Within GGA-PBE, Mo4 N6 W1 Zr1 in P3m1 (at 8 GPa) is found to have a density of states within about 0.4 eV of the Fermi energy of 0.404 states/eV per atom. Within GGA-PBEsol, a sheet of TiHfS2Se2 is found to have a conduction band minimum below the vacuum level of 5.76 eV. Within GGA-PBEsol, Cd2 Ce1 In3 Rh1 in P-4m2 (+3% (100) biaxial strain, out-of-plane dimension fixed) is found to have a density of states within about 0.2 eV of the Fermi energy of 1.399 states/eV per atom, a DOS spin polarization near E_F of 61.11 %, a highest spin magnetic moment among all atomic sites of 0.597 μ_B, a strain energy of 20.53 meV per atom and an average in-plane normal stress (+ tensile, − compressive) of 4.742 GPa. Within HSE06@PBE, Ba1 Ca1 O6 Sb1 Y1 in F-43m is found to have a calculated band-gap energy of 5.16 eV. Cu2 S1 Se1 in P-6m2 was studied in GGA-PBEsol, where its E_form equals -0.15 eV/atom. Within GGA-PBE, Cr4 Mg1 S8 in R3m (ε_[11-20] = +3%, uniaxial) is found to have an avg. transverse strain ε_T of -0.866 %. Within LDA, S4 Se2 Sn3 in P-3m1 (-0.75% biaxial strain parallel to (0001)) is found to have a direction-averaged hole mass m_h (harmonic mean) of 0.565 m0. C7 Si1 in P-43m (+0.8% biaxial strain parallel to (001)) was studied in PET-OMat-S (machine-learned potential) (remark: without LO-TO splitting), where its top zone-centre optical mode equals 1183 cm-1. Cd1 O2 Sn1 in P4mm (using the MgSnO2 cell parameters) was studied in PBE+D3(BJ), where its electron effective mass m* equals 0.33 m0. rock-salt SiC in Fm-3m (+3% biaxial strain in the (001) plane, other dimensions held) was studied in WC, where its density of states within about 0.2 eV of the Fermi energy equals 0.183 states/eV per atom and its ⟨v_F⟩ equals 5.265 10⁵ m/s. Within HSE06@PBE, Mg1 S2 Se1 Zn2 in Imm2 (using the CdZn2S2Se cell parameters) is found to have a calculated band-gap energy of 3.02 eV. A freestanding sheet of Cd1 Cl6 Ti1 (+2.4% in-plane biaxial strain) was studied in PET-OMat-S (machine-learned potential), where its lowest zone-center optical phonon frequency (negative if imaginary) equals 36.82 cm-1. Ce2 La1 O3 in P-3m1 was studied in GGA-PBEsol, where its second-order elastic constant C44 equals 108.9 GPa, its polycrystalline Poisson's ratio ν (Hill average) equals 0.273, its aggregate compressional wave velocity V_P equals 5.628 km/s, its transverse wave speed c_T in a polycrystalline solid equals 3.147 km/s and its Θ_D (elastic) equals 419.4 K. Within GGA-PBE, Ag4 Cd2 In1 Pd1 in R-3m (at 4.5 GPa) is found to have a calculated band-gap energy of 0.00 eV. O8 Ru3 W1 in P2/m (+4.5% biaxial strain parallel to (001)) was studied in GGA-PBEsol (remark: doubtful: the average over energy may be far from the value at the Fermi level itself, and can even change the other way), where its density of states within about 0.4 eV of the Fermi energy equals 0.634 states/eV per atom. Al4 As3 P1 in Pmm2 (+0.75% biaxial strain parallel to (001)) was studied in r²SCAN+D3(BJ), where its direction-averaged hole mass m_h (harmonic mean) equals 0.289 m0. Al1 N1 in P-6m2 was studied in LDA, where its calculated band-gap energy equals 0.00 eV. Experimentally, Al1 N1 (P63mc) has a band gap of 6.28 eV. Hg1 Mn5 Se2 Te4 in P3m1 was studied in GGA-PBEsol, where its volume per atom equals 29.2 A^3/atom. O4 Pt1 Ru1 in Cmmm (ε_[010] = +1.5%, uniaxial) was studied in GGA-PBEsol, where its lattice parameter a equals 6.365 angstrom, its b lattice parameter equals 6.461 angstrom, its lattice constant c equals 3.116 angstrom, its theoretical density equals 9.333 g cm⁻³, its average distance from each atom to its closest neighbor equals 1.957 angstrom and its shortest Pt nearest-neighbour distance equals 2.001 angstrom. trigonal Te in P3221 (ε_[11-20] = +1.6%, uniaxial) was studied in LDA, where its volume per atom equals 31.1 A^3/atom. When unstrained Te (P3221) is measured, the volume is 33.77 Å³/atom (diffraction). Within GGA-PBEsol, Al1 C2 Mn6 Ni1 in P4/mmm is found to have an E_form of -0.08 eV/atom. Within PET-OMat-S (machine-learned potential), Al1 Ni1 S7 Y3 in P63 (-1% biaxial strain parallel to (0001)) (remark: not the ground state) is found to have a volume per atom of 20.1 A^3/atom. Within GLLB-SC, SiPCl in P1 (+1.6% uniaxial strain along [001]) is found to have a direction-averaged hole mass m_h (harmonic mean) of 0.525 m0. Hf3SiO8 in Immm (-0.8% uniaxial strain along [010]) was studied in GGA-PBEsol, where its d_max from Si to its first coordination shell equals 1.915 angstrom and its avg. transverse strain ε_T equals 0.099 %. Within revPBE, Co3 Mn1 in P4/mmm (+1% biaxial strain parallel to (001)) is found to have a volume per atom of 12.0 A^3/atom. Within LDA, Mo1 Re1 S8 W2 in P3m1 (shear strain of +3% between the [1-100] and [0001] directions) is found to have a density of states within about 0.4 eV of the Fermi energy of 0.291 states/eV per atom. Within PET-OMAD-S (machine-learned potential), Cl3 K1 Na2 in Immm (ε_[100] = +1%, uniaxial) is found to have a strain energy of 0.219 meV per atom and a uniaxial tensile stress (negative in compression) of 0.281 GPa. Within GGA-PBEsol, Mg1 Te3 Zn2 in P63mc (using the CdZn2Te3 cell parameters) (remark: without LO-TO splitting) is found to have a top zone-centre optical mode of 289 cm-1. Within LDA, Si2GeSn in P3m1 (+0.8% uniaxial strain along [11-20]) is found to have a calculated band-gap energy of 0.00 eV. Within HSE06@PBE, wurtzite BeTe in P63mc is found to have a calculated smallest valence-to-conduction band gap at the same k-point of 3.487 eV. When BeTe (zinc blende, F-43m) is measured, the smallest direct gap is 4.1 eV (300 K, optical reflection). Ge1 Ni1 Si1 Zr1 in Pmn21 was studied in LAK, where its density of states within about 0.2 eV of the Fermi energy equals 0.263 states/eV per atom. Within GGA-PBE, Ge1 Si3 in P21/m is found to have a volume per atom of 21.1 A^3/atom.